{"compound": "cesium titanium fluoride (CsTiF4)", "space_group": "P4/mmm", "method": "r2SCAN+rVV10", "cell volume per atom [Å^3/atom]": 17.3, "experimental value": "CsTiF4 (P4/nmm): volume 16.91 Å³/atom (diffraction)"}
{"compound": "Na2SiTeO6", "space_group": "R3", "method": "r²SCAN", "calculated E_g [eV]": 4.11}
{"compound": "rhodochrosite (MnCO3)", "method": "r²SCAN", "r²SCAN-calculated μ_0M_s [T]": 0.00}
{"compound": "2H-BaMnO3", "space_group": "P63/mmc", "method": "r2SCAN with spin-orbit coupling in second variation", "orbital moment m_L of the most magnetic atom calculated with r²SCAN [μ_B]": -0.012}
{"compound": "LiMnVO5", "space_group": "R32", "method": "r2SCAN+U", "density ρ [g/cm3]": 3.23}
{"compound": "LiBH4", "space_group": "P21", "method": "r²SCAN", "density ρ [g/cm3]": 0.72, "E_compound − E_competing phases [meV atom⁻¹]": 19, "energy of cohesion [eV atom⁻¹]": 3.21, "experimental value": "LiBH4 (orthorhombic, Pnma): density 0.66 g/cm³"}
{"compound": "niobium molybdenum nitride (NbMo2N2)", "space_group": "P63/mmc", "system": "treated as non-magnetic", "method": "r²SCAN", "cell volume per atom [Å^3/atom]": 11.4}
{"compound": "emplectite (BiCuS2)", "method": "r²SCAN", "density ρ [g/cm3]": 6.35, "E_compound − E_competing phases [meV atom⁻¹]": -10, "energy of cohesion [eV atom⁻¹]": 3.38, "experimental value": "density 6.38 g/cm³ (emplectite, 298 K, specific gravity)"}
{"compound": "rubidium tantalum fluoride (RbTaF6)", "space_group": "Fm-3m", "method": "r2SCAN0", "magnetic moment per atom [μB per atom]": 0.00}
{"compound": "cesium potassium vanadium sulfide (CsK2VS4)", "space_group": "P-4", "method": "r2SCAN+rVV10", "magnetic moment per atom [μB per atom]": 0.00}
{"compound": "KClO4", "space_group": "P-4", "method": "GGA-PBE", "cell volume per atom [Å^3/atom]": 17.0, "experimental value": "KClO4 (Pnma): volume 14.80 Å³/atom (120 K, diffraction)"}
{"compound": "calcium telluride (CaTe2)", "space_group": "Pa-3", "method": "GGA-PBE", "density ρ [g/cm3]": 4.47, "E_compound − E_competing phases [meV atom⁻¹]": 84, "energy of cohesion [eV atom⁻¹]": 3.27}